Crystal	Symmetry	Theory	Volume [Å³ per atom]	experimental value
CuNiMnO4	Imma	r2SCAN+U	10.1	-
half-Heusler HfIrSb	-	PBE	21.2	-
MnCrSbO6	P4_2nm	r²SCAN	10.2	-
MnN2O2Cl4	C2/m	r2SCAN+rVV10	19.2	-
Ta4Co3B2	Cmmm	PBE	12.6	-
Be3As2 (beryllium arsenide)	I-42d	r²SCAN	14.8	-
HfCl2	Pnma	r2SCAN+D3	21.9	-
RbCu3Br4	P2	r2SCAN+rVV10	27.2	-
ThPtAsN	P4/nmm	r²SCAN	18.5	-
Rh4BeAl3	I4/mmm	r²SCAN	12.6	-
3R-MoS2	R3m	vdW-DF3-opt2	17.7	volume = 17.73 Å³/atom (diffraction)
CsCd3ScS5	R3m	r²SCAN	25.7	-